Calculated properties

| Formula | Symmetry | Case | Method | Result | measured |
|---|---|---|---|---|---|
| orthorhombic BeHgMgS3 | Imm2, orthorhombic | -1.5% (001) biaxial strain | HSE06 | calculated lowest direct band-gap energy E_dir 2.559 eV; strain energy per atom 2.352 meV/atom; mean in-plane stress σ∥ (positive = tensile) -1.243 GPa | - |
| monoclinic AlIn3Sb4 | Pm, monoclinic | - | r2SCAN | calculated lowest direct band-gap energy E_dir 0.451 eV | - |
| KCu3SSe | P3m1 | - | HSE03 | calculated lowest direct band-gap energy E_dir 2.527 eV; orientationally averaged effective hole mass (harmonic average) 0.706 m₀ | - |
| tetragonal Rb4TeSe | P4/mmm, tetragonal | - | TM | calculated lowest direct band-gap energy E_dir 1.734 eV | - |
| rhombohedral Y2OSeF2 | R-3m, rhombohedral | - | AM05 | calculated lowest direct band-gap energy E_dir 2.845 eV | - |
| RbMgSbI6 | P312 | - | HSE06 | calculated lowest direct band-gap energy E_dir 3.225 eV; orientationally averaged effective hole mass (harmonic average) 4.205 m₀ | - |
| hexagonal β-CuCNS | - | shear strain of +3.6% between the [0001] and [1-100] directions | r2SCAN | calculated lowest direct band-gap energy E_dir 2.669 eV | CuCNS (rhombohedral beta-CuCNS, R3m): smallest direct gap = 3.84 eV (film, UV-vis absorption) |
| hexagonal CaP | P-62m, hexagonal | - | HSE03+SOC | calculated lowest direct band-gap energy E_dir 1.574 eV | - |
| orthorhombic Al4NPAs2 | Amm2, orthorhombic | - | HISS | calculated lowest direct band-gap energy E_dir 0.403 eV; orientationally averaged effective hole mass (harmonic average) 0.311 m₀ | - |
| monoclinic Y4MgSe7 | Cm, monoclinic | - | HSE06 | calculated lowest direct band-gap energy E_dir 1.930 eV | - |
| orthorhombic HRhS2 | Pmn2_1, orthorhombic | +2% (010) biaxial strain | DD-RSH-CAM | calculated lowest direct band-gap energy E_dir 1.743 eV | - |
| cubic Zn4SSe3 | P-43m, cubic | at p = 4 GPa | HSE06 | calculated lowest direct band-gap energy E_dir 2.829 eV | - |
| monoclinic Al2GaScN4 | Cm, monoclinic | uniaxial [001] strain of -3% | DD-RSH-CAM | calculated lowest direct band-gap energy E_dir 5.189 eV | - |
| monoclinic Ga2In2AsP2Sb | P2, monoclinic | at p = 0.5 GPa | HSE06 | calculated lowest direct band-gap energy E_dir 0.639 eV | - |
| orthorhombic Zn4SSe2Te | Pmm2, orthorhombic | shear strain of +1.2% between the [100] and [010] directions | PBEsol | calculated lowest direct band-gap energy E_dir 1.009 eV | - |
| tetragonal Al4Ga2P3As3 | P-4m2, tetragonal | - | HSE06 | calculated lowest direct band-gap energy E_dir 2.108 eV | - |